DFT results

Compound, Symmetry, Case, Method, Remark, Result, expt.
In₃MgNi₂Rh₂, "Fmmm, orthorhombic", -, MACE-MPA-0 (machine-learned potential), -, atomic volume 16 A^3/atom, -
AlBa₂O₃Br, "P4/nmm, tetragonal", -, GW (G0W0@PBE), -, calculated band-gap energy 4.5 eV, -
SbScS₂Te, "Cm, monoclinic", -, AK13, -, hole conductivity effective mass (directional harmonic mean) 0.511 m₀, -
Ga₂In₂S₅Se, "C2, monoclinic", -, DFT (PBEsol), without LO-TO splitting, top zone-centre optical mode 342 cm^-1, -
MgCd2HgSe4, I-42m, -2.4% biaxial strain in the (001) plane, DFT-LDA, -, atomic volume 27 A^3/atom, -
Ga₂In₂PSb₃, "R3m, rhombohedral", -, r2SCAN meta-GGA, -, density of electronic states g(E) within roughly 0.2 eV on either side of the Fermi level 0.023 states/eV per atom, -
Ti5VCN5, P3m1, -, HSE06 hybrid DFT, -, atomic volume 9 A^3/atom, -
iron disilicide (FeSi₂), "Fm-3m, cubic", -, AM05, -, atomic volume 13 A^3/atom, FeSi2 (P4/mmm): volume = 12.88 Å³/atom (diffraction)